{"formula": "cubic Ru", "sg": "Fm-3m", "case": "(001)-oriented surface, thickness t = 5.6 Å", "xc": "DFT-PBE", "work function [eV]": 4.90, "measured": "Ru (P63/mmc): work function = 5.52 eV ((001) face, macroscopic work function)"}
{"formula": "Au5Ag", "case": "(110)-oriented film, film thickness ~8 Å, {210}-oriented with respect to the parent cubic axes", "xc": "DFT-PBEsol", "work function [eV]": 4.93}
{"formula": "RuNiAl2", "case": "(110)-oriented film, thickness ~10 Å, Ti replacing the outermost Al atoms", "xc": "DFT (r2SCAN)", "work function [eV]": 4.81}
{"formula": "C", "sg": "Fmmm", "case": "sheet, 1 layer", "xc": "hybrid DFT (HSE06)", "remark": "doubtful", "work function [eV]": 4.31, "measured": "C (graphene, P63/mmc): work function = 4.39 eV (monolayer, threshold X-PEEM)"}
{"formula": "orthorhombic CoNiCu", "sg": "Imm2", "case": "(010)-oriented surface, thickness t = 8.8 Å", "xc": "revPBE", "work function [eV]": 4.67}
{"formula": "CoNiSi4", "sg": "C2/m", "case": "(100) surface, 6.2 Å film", "xc": "DFT (r2SCAN)", "work function [eV]": 5.11}
{"formula": "orthorhombic Pd2GeSi", "sg": "Pmc21", "case": "(010)-oriented surface, thickness t = 6.3 Å", "xc": "DFT-PBE", "work function [eV]": 4.29}
{"formula": "SnPtS2Se2", "case": "point defect Bi_{Se} in a sheet, 25% Bi-doped", "xc": "DFT-PBEsol", "remark": "doubtful", "work function [eV]": 5.70}
{"formula": "corundum-type Ti2O3", "sg": "R-3c", "case": "(0001)-oriented surface, thickness t = 4.7 Å", "xc": "AM05", "work function [eV]": 3.17, "measured": "Ti2O3 (R-3c): work function = 3.9 eV (single crystal, (10-12) face, UHV cleaved)"}
{"formula": "BaSi", "sg": "Cmcm", "case": "(100) surface, 4.9 Å film", "xc": "r2SCAN+SOC", "work function [eV]": 2.35}
{"formula": "monoclinic NiPS3", "sg": "C2/m", "case": "isolated sheet, thickness of 2 layers", "xc": "PBE+D3(BJ)", "remark": "not the ground state", "work function [eV]": 5.23}
{"formula": "orthorhombic HfVSi4", "sg": "Amm2", "case": "(010)-oriented surface, thickness t = 5.3 Å", "xc": "DFT-PBE", "work function [eV]": 4.57}
{"formula": "orthorhombic AgCu2Sn", "sg": "Pmn21", "case": "(100)-oriented surface, thickness t = 4.4 Å", "xc": "DFT-PBEsol", "work function [eV]": 4.63}
{"formula": "1T-TiSe2", "sg": "P-3m1", "case": "sheet, 5 layers", "xc": "r2SCAN+rVV10", "work function [eV]": 5.50}
{"formula": "tetragonal ZrTiN2", "sg": "P4/mmm", "case": "(110)-oriented surface, thickness t = 6.7 Å", "xc": "DFT-PBE", "work function [eV]": 2.45}
{"formula": "PtSeTe", "case": "neutral point defect V_{Te} (site 1 of 3) in a sheet, simulation box of 36 atoms", "xc": "DFT (LDA)", "work function [eV]": 5.26}